TlCu$_3$Se$_2$ (C2/m); r²SCANh; net spin moment: 0.00 μ_B/atom
TlI7 (P-1); r²SCAN+rVV10; atomic volume: 42.5 Å3/atom
Sc$_2$S (P6$_3$/mmc); r2SCAN; mass density: 3.26 g cm⁻³; signed distance to the hull of all other phases (positive above): 70 meV/atom; cohesive energy: 5.02 eV/atom; DOS at the Fermi level: 0.67 per eV per atom
SnTe$_2$ (P-3m1), (01-11) facet; r²SCAN+rVV10; work function φ: 5.21 eV
NiCuZn$_2$ (P4/mmm), (102) facet; the study of adsorption in HSE06 (starting from r²SCAN's structures); adsorption energy E$_{ads}$ of O at the HSE06 level: 0.63 eV; adsorption energy E$_{ads}$ of N at the HSE06 level: 1.03 eV; HSE06 adsorption energy difference ΔE_N* − ΔE_O*: 0.397 eV
TlTaS$_3$ (Pnma); HSE06; theoretical E$_{gap}$: 1.10 eV; vs measured: band gap = 0.78 eV (chain structure of edge-sharing double octahedra, powder, optical measurement)
BaSrMgSi2O7 (P21); r²SCAN+U ΔSCF, scaled to measurement; Ce³⁺ 4f→5d_1 excitation energy: 3.82 eV; E$_{em}$(Ce³⁺, 5d → 4f): 3.67 eV
SrIn$_2$P$_2$ (P6$_3$/mmc), neutral In vacancy; r2SCAN; change in total cell magnetization due to one vacancy: 0.00 μB
AlNbO$_4$ (Pbcn); r2SCAN; self-trapping energy for holes: 0.657 eV; depth of the hole polaron level: 1.87 eV
Pt$_5$Cd (Cmmm); r²SCAN+rVV10; atomic volume: 15.6 Å3/atom
Mg$_2$WO$_5$ (Cmcm); HSE06 with spin-orbit coupling where it matters, over all directions; conduction-band effective mass: 1.45 m_e
GeSb$_4$S$_7$ (P-3m1), start: HSE06; G₀W₀@HSE06; minimum direct G0W0 band gap (HSE06 starting point): 0.74 eV; excess of the smallest direct quasiparticle bandgap over the fundamental one in one-shot GW from HSE06: 0.00 eV